Calculations on calcite-type GaBO3 (R-3c) with PBEsol (remark: doubtful) yield a hole effective mass (harmonic mean over directions) of 1.380 m₀.
Calculations on ordered CdS0.5Se0.5 (P-4m2, no. 115) (-1% uniaxial strain parallel to [001]) with rev-vdW-DF2 yield a hole effective mass (harmonic mean over directions) of 0.180 m₀, a total energy per atom referenced to zero strain of 0.194 meV per atom and a uniaxial tensile stress (negative in compression) of -0.221 GPa.
In the lab, InP (zincblende, F-43m) at ambient pressure shows a hole mass of 0.6 m_e. With PBE, we obtain for zinc-blende InP (F-43m) (at 2 GPa) a hole effective mass (harmonic mean over directions) of 0.121 m₀.
Calculations on vacancy-ordered double perovskite Rb2ZrCl6 (Fm-3m) (on the lattice of Rb2TiCl6) with PBE (remark: doubtful) yield a hole effective mass (harmonic mean over directions) of 1.489 m₀.
With PBEsol, we obtain for magnesium cadmium beryllium sulfide (MgCdBeS3) (P3m1, no. 156) a hole effective mass (harmonic mean over directions) of 0.519 m₀, a modulus of rigidity (Hill average) of 19.57 GPa, an E_VRH of 53.41 GPa, a C11 of 89.46 GPa and a C12 of 45.79 GPa.
With PBEsol, we obtain for HfOS (P2_13, no. 198) a hole effective mass (harmonic mean over directions) of 0.583 m₀, a modulus of rigidity (Hill average) of 61.75 GPa, an E_VRH of 163.4 GPa, a C11 of 232.5 GPa and a C12 of 115.1 GPa.
With GLLB-SC, we obtain for HfSiC2 (R3m, no. 160) a hole effective mass (harmonic mean over directions) of 1.187 m₀.
With PBEsol, we obtain for Nowotny–Juza LiMgAs (pressurized to 5 GPa) a hole effective mass (harmonic mean over directions) of 0.298 m₀.
With r2SCAN, we obtain for ordered AlP0.5As0.5 (P-4m2, no. 115) ((001) biaxial strain, ε = -1%) a hole effective mass (harmonic mean over directions) of 0.313 m₀, a total energy per atom referenced to zero strain of 1.714 meV per atom and a mean in-plane stress σ_∥ (positive = tensile) of -1.343 GPa.
Calculations on hafnium platinum silicide (HfPtSi) (F-43m, no. 216) with PBEsol yield a hole effective mass (harmonic mean over directions) of 0.425 m₀, a modulus of rigidity (Hill average) of 70.26 GPa, an E_VRH of 185.9 GPa, a C11 of 245.8 GPa and a C12 of 139.0 GPa.
With LDA, we obtain for alpha-BeSO4 ((001) biaxial strain, ε = -2.4%) (remark: doubtful) a hole effective mass (harmonic mean over directions) of 3.524 m₀.
In the lab, unstrained SnO2 (P42/mnm) shows a Young's modulus of 233 GPa and a C11 of 261.7 GPa (single crystal). In the lab, unstrained SnO2 (cassiterite (rutile structure), P42/mnm) shows a C12 of 177.2 GPa (298 K). In the lab, unstrained SnO2 (rutile, P42/mnm) shows a shear modulus of 101.8 GPa. With PBEsol, we obtain for rutile SnO2 ((001) biaxial strain, ε = -0.8%) a hole effective mass (harmonic mean over directions) of 1.401 m₀, a modulus of rigidity (Hill average) of 87.34 GPa, an E_VRH of 228.8 GPa, a C11 of 237.7 GPa and a C12 of 176.8 GPa.
With WC, we obtain for BN (F-43m) (+2.4% uniaxial strain along [110]) a hole effective mass (harmonic mean over directions) of 0.552 m₀.
With LAK, we obtain for ordered Sn0.375Si0.625 (P-43m, no. 215) a hole effective mass (harmonic mean over directions) of 0.181 m₀.
Measurements on ZnSe (F-43m) find a hole mass of 0.6 m_e (density-of-states). With PBEsol, we obtain for wurtzite ZnSe (P6_3mc, no. 186) a hole effective mass (harmonic mean over directions) of 0.258 m₀.
Calculations on CaCdC2O6 (R-3) (on the lattice of CaMgC2O6) with r2SCAN yield a hole effective mass (harmonic mean over directions) of 1.716 m₀.
Calculations on GaBP2 (P3m1, no. 156) with PBE yield a hole effective mass (harmonic mean over directions) of 0.319 m₀.
With vdW-DF-cx, we obtain for La2Se2S (P-3m1, no. 164) (remark: doubtful: it relaxed to a cell whose proportions differ from the given one's by over 8%) a hole effective mass (harmonic mean over directions) of 0.603 m₀.
Calculations on hexagonal Na3Sb ((0001) biaxial strain, ε = -1%) with PBE+D3(BJ) yield a hole effective mass (harmonic mean over directions) of 0.212 m₀.
With GFN1-xTB (tight binding), we obtain for cubic BAs (F-43m) (-0.8% biaxial strain in the (111) plane) a hole effective mass (harmonic mean over directions) of 0.204 m₀, a total energy per atom referenced to zero strain of 2.135 meV per atom and a mean in-plane stress σ_∥ (positive = tensile) of -3.328 GPa.
Calculations on Zn2STe (P3m1) with WC (remark: doubtful: the gap is so narrow that the bands may be inverted) yield a hole effective mass (harmonic mean over directions) of 0.209 m₀.
With RPBE, we obtain for perovskite KTaO3 (remark: doubtful) a hole effective mass (harmonic mean over directions) of 1.512 m₀.
Calculations on B2NP (P-4m2, no. 115) with r2SCAN yield a hole effective mass (harmonic mean over directions) of 0.275 m₀.
Calculations on cubic perovskite CsCdF3 with revPBE (remark: doubtful) yield a hole effective mass (harmonic mean over directions) of 1.233 m₀.